InAl5N6 (space group No. 146) | PBEsol | volume: 11.2 Å³/atom
TaWGeSi3 (space group No. 38) | SevenNet-l3i5 (machine-learned potential) | volume: 14.6 Å³/atom
PdNiSi (space group No. 156) | SevenNet-0 (machine-learned potential) | volume: 13.4 Å³/atom
3R-CuGaO2 | r2SCAN+D4 | volume: 10.8 Å³/atom [experiment: volume = 11.32 Å³/atom (diffraction)]
Ge6SiC3 (space group No. 8) | GFN1-xTB (tight binding) | volume: 16.5 Å³/atom
ordered SnS1.5Se0.5 (space group No. 6) | PBE+D3(BJ) | volume: 23.2 Å³/atom
NbV2B3 (space group No. 139) | PET-OMat-S (machine-learned potential) | volume: 10.8 Å³/atom
GaNbO4 (space group No. 119) | PBEsol | volume: 12.2 Å³/atom [experiment: GaNbO4 (C2): volume = 12.59 Å³/atom (diffraction)]